Compound, Space group, Case, Functional, Remark, Result, expt.
Sn2SSe, P4/mmm, -, optB88-vdW, -, formation energy -0.54 eV/atom, -
ZrTiN2, No. 12, -, DFT (LDA), -, formation energy -2.12 eV/atom, -
InScGaAlO6, No. 146, 1/1 superlattice, MACE-MPA-0 (machine-learned potential), -, bulk modulus 183 GPa, -
MnFeNi2Ge2, No. 187, 2/2 superlattice, revPBE, -, density of states within about 0.4 eV of the Fermi level 0.774 states/eV per atom; spin polarisation near the Fermi level -38.91 %; largest spin moment on one atom 3.048 μB, -
WMoS2TeSe, P3m1, 2 + 2 superlattice, PET-MAD-S 1.6+D3(BJ) (machine-learned potential), -, volume 20.1 Å³/atom, -
TaNb3C2N2, Pmm2, 1 + 1 superlattice, DFT (PBE), -, density 9.698 g/cm³; mean distance to the nearest neighbour 2.217 Å; lattice constant a 3.054 Å; lattice constant b 5.455 Å; lattice constant c 5.260 Å; mean distance from N to its 6 nearest neighbours 2.228 Å, -
VSnSe2S2, No. 6, 1/1 superlattice, DFT (LDA), -, density of states within about 0.4 eV of the Fermi level 0.556 states/eV per atom; spin polarisation near the Fermi level 14.67 %; largest spin moment on one atom 0.350 μB, -
CsLu2CAs, No. 99, -, DFT (PBEsol), doubtful, hole mass (harmonic mean over directions) 0.605 m_e, -
NbWS2Se2, Pm, 2 + 2 superlattice, PBE+D3(BJ), -, density 7.213 g/cm³; mean distance to the nearest neighbour 2.473 Å; lattice constant a 5.701 Å; lattice constant b 3.287 Å; lattice constant c 24.56 Å; β of the conventional cell 93.72 °, -
InS, -, "2D form, bilayer, 180° twist, S on top of S", HSE06@PBE, -, electron affinity 4.39 eV, -
3R-MoSSe, R3m, -, PET-OMAD-S+D3(BJ) (machine-learned potential), -, formation energy -0.90 eV/atom, -
Co2PdPtNi2, No. 156, 2/2 superlattice, DFT (r2SCAN), -, magnetic moment 1.02 μB/atom, -
SnS2, -, "2D form, 180°-twisted bilayer with S directly above non-interfacial S", DFT (LDA), -, binding energy of the two layers 0.173 J/m², -
ZrS2, -, "2D form, bilayer, 180° twist, S on top of S", rSCAN, -, calculated band gap 1.25 eV, -
MnBi2Te4, -, sheet, PBE+D3(BJ), -, lattice constant a 4.252 Å; mean distance to the nearest neighbour 2.962 Å; height between the outermost atoms 10.84 Å, -
VS2, -, "2D form, bilayer, parallel stacking, S above a hollow site", DFT (LDA), -, magnetic moment 0.05 μB/atom, -
ScSbSeTe2, -, "2D form, parallel bilayer, Te-on-Se stacking", PBE+D3(BJ), -, lattice constant a 4.058 Å; mean distance to the nearest neighbour 2.874 Å; height between the outermost atoms 16.74 Å; spacing of the two layers' centres 9.850 Å, -
GaSe, -, 2D form, DFT (LDA), -, electron affinity 3.90 eV, -
Ni, -, -, DFT (PBEsol), -, volume 10.4 Å³/atom, "volume 10.94 Å³/atom (293 K, diffraction)"
Fe4Sb2TeSe, P-6m2, 2 + 2 superlattice, DFT (r2SCAN), -, density of states within about 0.4 eV of the Fermi level 0.851 states/eV per atom; spin polarisation near the Fermi level -45.59 %; largest spin moment on one atom 2.474 μB, -
Sr2NbTiO6, No. 123, -, LDA (VWN), -, calculated band gap 0.00 eV, -
HfZrAlAsTe2, Pmm2, 1 + 1 superlattice, DFT (PBE), -, mean distance from Hf to its 8 nearest neighbours 2.912 Å, -
CaIn2, No. 227, -, DFT (r2SCAN), -, volume 26.9 Å³/atom, -
Ti2MoWSe8, No. 187, 2/2 superlattice, DFT (r2SCAN), doubtful: it includes the strain energy of another functional's geometry, formation energy -0.90 eV/atom, -
GeSe, -, 2D form, rev-vdW-DF2, -, lattice constant a 3.636 Å; mean distance to the nearest neighbour 2.547 Å; height between the outermost atoms 1.442 Å, -
cubic perovskite LaAlO3, -, -, DFT (LDA), doubtful, hole mass (harmonic mean over directions) 0.899 m_e, -
hcp Li, P63/mmc, -, DFT (PBEsol), -, lattice constant a 3.047 Å; lattice constant c 4.991 Å; density 0.574 g/cm³; mean distance to the nearest neighbour 3.047 Å; mean distance from Li to its 12 nearest neighbours 3.050 Å, "a = 3.111 Å (β (A3, hcp), below 78 K), density 0.544 g/cm³ (hcp, 78 K, X-ray diffraction)"
RuIrCo, No. 156, -, DFT (r2SCAN), -, density of states within about 0.4 eV of the Fermi level 1.047 states/eV per atom; spin polarisation near the Fermi level -20.13 %; largest spin moment on one atom 1.798 μB, -
TiVSiGe, Pmmm, 2 + 2 superlattice, PET-OMat-S (machine-learned potential), -, formation energy -0.35 eV/atom, -
Tl2O, -, "2D form, 180°-twisted bilayer with Tl directly above non-interfacial Tl", PBE+D3(BJ), -, binding energy of the two layers 0.373 J/m², -
AlAg, P4/nmm, -, DFT (PBEsol), -, density of states within about 0.4 eV of the Fermi level 0.248 states/eV per atom, -
Ag2AuAs, No. 63, -, DFT (r2SCAN), doubtful: it includes the strain energy of another functional's geometry, formation energy 0.01 eV/atom, -